Simulation summary

## Cs$_2$Na$_2$HgSb$_2$ (R$\bar{3}$m), constrained to the Cs$_2$Na$_2$HgAs$_2$ lattice
GGA-PBEsol results
theoretical lowest direct band-gap energy E$_{dir}$: 1.018 eV

## RbY$_2$CsS$_4$ (P$\bar{6}$m2)
HSE results
theoretical lowest direct band-gap energy E$_{dir}$: 3.922 eV
reciprocal of the direction-averaged inverse hole effective mass: 0.776 m0

## Mg3NSb (Pm-3m)
PBEsol0 results
theoretical lowest direct band-gap energy E$_{dir}$: 2.231 eV
experimental value: Mg3NSb (Pm-3m): smallest direct gap 1.3 eV (film, 295 K, optical absorption onset)

## VBiO$_5$ (C2/c), +0.75% (001) biaxial strain
r2SCAN50+SOC results
theoretical lowest direct band-gap energy E$_{dir}$: 5.357 eV